GaAlN2 (space group P3m1), +2% uniaxial strain along [1-100] | HSE06@PBE | calculated VBM–CBM gap: 3.74 eV
Zn4MgO5 (space group R-3m, rhombohedral) | DFT (PBE) | lattice constant a: 3.057 Å | c lattice constant: 37.38 Å | mass density: 6.026 g/cc | average nearest-neighbor distance ⟨dNN⟩: 2.154 Å | shortest bond length from Zn to its first coordination sphere: 2.165 Å | longest Zn–neighbour distance in the first coordination sphere: 2.176 Å
Ti2SrEuO6 (space group P4/mmm, tetragonal) | MACE-MPA-0 (machine-learned potential) | C44: 104.4 GPa
hafnium germanate (space group P-4m2, tetragonal) | DFT (PBEsol) | atomic volume: 10.4 Å^3/atom; vs experimental value: HfGeO4 (I41/a): volume = 10.34 Å³/atom (diffraction)
TiHfN2 (space group P-6m2, hexagonal) | DFT (PBE) | electronic density of states near the Fermi level (within about 0.2 eV): 0.600 states/eV per atom | spin polarisation in the vicinity of the Fermi level: 17.29 % | maximum local spin moment: 0.361 Bohr magnetons
HfSi3O8 (space group C222) | mBJ (remark: doubtful) | harmonic average of the effective mass of holes over crystal directions: 2.646 m0
ScGe2SbS5, isolated sheet, +1% biaxial strain in its plane | DFT (PBE) (remark: doubtful) | E_vac − E_CBM: 5.61 eV
Sn2CuCo (space group P-3m1, trigonal), -2.4% biaxial strain in the (11-20) plane, other dimensions held | DFT (PBEsol) | electronic density of states near the Fermi level (within about 0.2 eV): 0.581 states/eV per atom | average Fermi velocity: 5.869 10⁵ m/s | energy relative to the unstrained structure: 18.48 meV atom⁻¹
BiAu2InSb2 (space group R3m, rhombohedral) | PET-OMat-S (machine-learned potential) | atomic volume: 27.2 Å^3/atom
BiFe2LiO4 (space group P4/nmm, tetragonal) | r2SCAN meta-GGA | maximum local spin moment: 3.590 Bohr magnetons
NiCoMnGe (space group F-43m, cubic), on the lattice of MnRhNiGe | revPBE | magnetization M: 1.32 Bohr magnetons per atom; vs experimental value: unstrained NiCoMnGe (alloy, Fm-3m): saturation moment per atom = 1.025 μB (5 K, magnetisation isotherm to 50 kOe)
Sn7Si5 (space group P3m1, trigonal), -2.4% uniaxial strain along [11-20] | DFT (PBEsol) | atomic volume: 27.7 Å^3/atom